DFT results

δ2-MoN | PET-MAD-S 1.6 (machine-learned potential) | shear modulus (Hill average) 130.1 GPa | Young's modulus (Hill average) 341.2 GPa | elastic constant C11 462.9 GPa | elastic constant C12 217.8 GPa | elastic constant C13 208.9 GPa | elastic constant C33 520.2 GPa [experimental value: MoN (P63mc): shear modulus 190 GPa (ultrasonic sound velocities)]
CoNi₃Si₄Ti₄ (space group Pm, no. 6), +2% biaxial strain in the (001) plane | DFT (PBEsol) | calculated band gap 0.00 eV
CdSiN2 (space group P-6m2) | DFT (PBEsol) | density of states within about 0.2 eV of the Fermi level 0.429 states/eV per atom | mean Fermi velocity 4.220 10⁵ m/s
MgOP₄Y₄ (space group P4̄3m, no. 215) | r²SCAN+rVV10 | volume 21.4 Å³/atom
CaF₂ (space group Fm3̄m, no. 225), -2% biaxial strain in the (001) plane | DFT (PBEsol) | lowest optical phonon at the zone centre (negative if imaginary) 272.5 cm⁻¹ | mean electronic relative permittivity 2.333 [experimental value: unstrained CaF2 (Fm-3m): electronic permittivity 2.05]
Cd₄KP₃ (space group R3̄m, no. 166), -1.5% biaxial strain in the (0001) plane | DFT (PBEsol) | energy relative to the unstrained cell 4.114 meV/atom | mean in-plane stress, positive in tension -1.919 GPa
InGa5SbAs5 (space group P3m1) | r2SCAN meta-GGA (remark: doubtful: the gap is so narrow that the bands may be crossed or inverted) | calculated smallest direct gap 0.025 eV
Pb₂SSe (space group Amm2, no. 38) | revPBE (remark: doubtful) | electron effective mass 0.16 m_e
AlGaIn₂O₆ (space group R3, no. 146), +1.6% biaxial strain in the (0001) plane | PET-OMAD-S+D3(BJ) (machine-learned potential) | energy relative to the unstrained cell 6.797 meV/atom | mean in-plane stress, positive in tension 6.305 GPa
MgCdZn2O4 (space group P3m1) | DFT (PBE) | bulk modulus 113 GPa
MnS (space group Cmc2₁, no. 36), -0.75% uniaxial strain along [100] | DFT (PBE) | largest spin moment on one atom 4.034 μB | energy relative to the unstrained cell 0.219 meV/atom | uniaxial stress, positive in tension -0.398 GPa [experimental value: unstrained MnS (α, Fm-3m): ordered moment 5 μB (for Mn, 4.2 K)]
Pb3WS6 (space group Fm-3m) | r2SCAN meta-GGA (remark: doubtful) | density of states within about 0.2 eV of the Fermi level 0.211 states/eV per atom